Simulation summary

Compound	Symmetry	System	Functional	Average volume per atom [Å^3/atom]	measured
C2H6Se6	P21/c	-	r2SCAN+D3(BJ)-ATM	18.8	-
Fe7Ir	I4/mmm, #139	-	PBEsol	11.5	-
CoPd2Si4Ti2	P-3m1, #164	under uniaxial strain of -0.8% in the [11-20] direction	HISS	15.1	-
O3PbZr	Amm2, #38	under uniaxial strain of -1.5% in the [001] direction	r2SCAN+SOC	14.6	unstrained O3PbZr (Amm2): volume = 14.36 Å³/atom (diffraction)
B2IrRuSc	I-4m2, #119	-	MACE-MPA-0 (machine-learned potential)	12.2	-
Fe4SSb4Se3	P1, #1	at 20 gigapascals	r²SCAN	15.5	-
TiAl2	I41/amd	+3% biaxial strain in the (001) plane	PET-OMAD-S (machine-learned potential)	16.2	unstrained TiAl2 (Cmmm): volume = 16.09 Å³/atom (diffraction)
SiO2	P1	-	non-SCC DFTB (tight binding)	16.2	volume = 14.74 Å³/atom (diffraction)
AgScS2	P3m1	-	HSE06	21.0	-
AgSnGe2Te4	P2/m	-0.75% uniaxial strain along [010]	r²SCAN	27.1	-
HfPd2In	P4/mmm	+0.75% uniaxial strain along [100]	HSEsol	17.7	-
AsHgSbSr2	Cmc21, #36	biaxial ε∥ = +0.5%, (001) plane	PBEsol	30.4	-